Computed values

crystal, symmetry, case, functional, remark, result, measured
SrCaAu2Ga2, P-3m1, -1.5% uniaxial strain along [1-100], HISS, -, volume per atom 23.2 Å^3/atom, -
Cs₃NaS, "Pm3̄m, no. 221", -, HSE06, -, volume per atom 64.4 Å^3/atom, -
RbCu₃O₂, "P3̄m1, no. 164", -, r2SCAN, -, formation energy -0.80 eV atom⁻¹, -
RbNaSe, "P4/nmm, no. 129", -, HSE06, -, theoretical bandgap energy 2.89 eV, -
VNb₂Rh₃, "P4/mmm, no. 123", same cell size and shape as TaNb₂Rh₃, SevenNet-l3i5 (machine-learned potential), without LO-TO splitting, maximum zone-center phonon frequency (no LO-TO splitting) 186 cm-1, -
MgZrTeO6, P312, +2% biaxial strain in the (11-20) plane, HSE06, -, theoretical direct band gap 4.372 eV; strain energy 4.871 meV per atom; mean in-plane normal stress in the tension-positive convention 2.973 GPa, -
4H-SnS₂, -, -, HSE06+D3(BJ), -, theoretical bandgap energy 2.18 eV, "band gap 2.22 eV (4-layer polytype, optical absorption)"
ScNb₂Mn₃, "P4/mmm, no. 123", -, PET-OMat-S (machine-learned potential), -, min. optical phonon freq. at Γ (imag. as negative) 88.88 cm-1, -
Cd₄GeS₅, "I4/mmm, no. 139", same cell size and shape as Cd₄SnS₅, r2SCAN, -, min. optical phonon freq. at Γ (imag. as negative) -170.5 cm-1, -
AgIn2BiS2, I-4m2, -, TASK, -, N(E) within ~0.2 eV of EF 0.076 states/eV per atom, -
CoNi₃F₄Br₄, "Cm, no. 8", -, r2SCAN+rVV10, not the ground state, ρ_calc 4.811 g/cm3; mean nearest-neighbour (NN) spacing 2.164 angstrom; unit cell dimension a 11.24 angstrom; cell parameter along the b axis 6.825 angstrom; c lattice constant 6.761 angstrom; conventional unit cell angle β 122.9 degrees, -
Ta₃WCo₂, "Fmm2, no. 42", -, r2SCAN, -, unit cell dimension a 4.902 angstrom; cell parameter along the b axis 8.603 angstrom; c lattice constant 8.501 angstrom; ρ_calc 15.65 g/cm3; mean nearest-neighbour (NN) spacing 2.536 angstrom; minimum distance from W to its nearest neighbors 2.585 angstrom, -
V3Mn2Pd, P4/mmm, -, r2SCAN, -, N(E) within ~0.4 eV of EF 0.718 states/eV per atom; highest zone-center phonon frequency of the computed cell 350.0 cm-1, -
Mo2GaC, P-6m2, -, SCAN+rVV10, -, formation energy -0.06 eV atom⁻¹, -
hexagonal diamond Sn, -, under biaxial strain of -1.5% in the (0001) plane, HSE06, -, volume per atom 34.3 Å^3/atom, "unstrained Sn (I41/amd): volume 27.06 Å³/atom (298 K, diffraction)"
wolframite InTaO₄, "P2/c, no. 13", -, DD-r2SCANH, -, theoretical direct band gap 6.385 eV, -